Cs4TiGeCl12 (R-3m, no. 166) by GGA-PBE → bulk modulus 9 GPa
GaAlB2N4 (P1, no. 1), P1-ordered, unlike-pair fraction 58% by PET-MAD-S 1.6 (machine-learned potential) → bulk modulus 209 GPa
GaAs (P6_3mc, no. 186), in the unit cell of InAs by GFN1-xTB (tight binding) → bulk modulus 26 GPa [expt.: unstrained GaAs (zincblende, F-43m): bulk modulus 74.8 GPa]
Au by LDA → bulk modulus 178 GPa [expt.: bulk modulus 173 GPa]
In2GaS3 (P-3m1, no. 164) by PET-OMAD-S (machine-learned potential) → bulk modulus 53 GPa
RbLiS (P63/mmc), on the lattice of KLiS by GGA-PBE → bulk modulus 38 GPa
rock-salt CdO by PET-OMat-S (machine-learned potential) → bulk modulus 123 GPa [expt.: bulk modulus 140 GPa]
Zn4S2SeTe (P3m1) by GGA-PBE → bulk modulus 57 GPa
YS (Fm-3m, no. 225), in the unit cell of ScS by optB88-vdW → bulk modulus 194 GPa
Ti3W2Al11 (P4mm, no. 99) by EAM (force field) → bulk modulus 78 GPa
LuNiP (F-43m) by GGA-PBEsol → bulk modulus 132 GPa
Ca3VO4 (Pm-3m, no. 221) by PET-OMat-S (machine-learned potential) → bulk modulus 113 GPa
α-SnS by LDA → bulk modulus 42 GPa [expt.: bulk modulus 36.6 GPa (synchrotron powder XRD under pressure)]
CoZn3 (P4_2/mnm, no. 136) by SevenNet-l3i5 (machine-learned potential) → bulk modulus 104 GPa
Y6InGaN8 (C2/m) by SevenNet-l3i5 (machine-learned potential) → bulk modulus 171 GPa
InGa3N2Sb2 (R3m, no. 160) by PET-MAD-S 1.6 (machine-learned potential) → bulk modulus 72 GPa
SnCSi14 (P-42m) by PET-OMat-S (machine-learned potential) → bulk modulus 89 GPa
InGa2P3 (P6_3mc, no. 186) by GGA-PBEsol → bulk modulus 76 GPa
MnFe2Pd3 (P2/m, no. 10) by PET-OMat-S (machine-learned potential) → bulk modulus 133 GPa
W by r²SCAN → bulk modulus 321 GPa [expt.: bulk modulus 311 GPa (293 K)]
ZnHgS2 (P4/mmm, no. 123) by r²SCAN → bulk modulus 86 GPa
Cd4STe3 (Pmm2, no. 25) by r²SCAN → bulk modulus 44 GPa
MgGeO3 ilmenite by r²SCAN → bulk modulus 188 GPa [expt.: bulk modulus 187 GPa (ilmenite, cubic-anvil XRD)]
VWSi2 (Pmmm, no. 47) by GGA-PBE → bulk modulus 199 GPa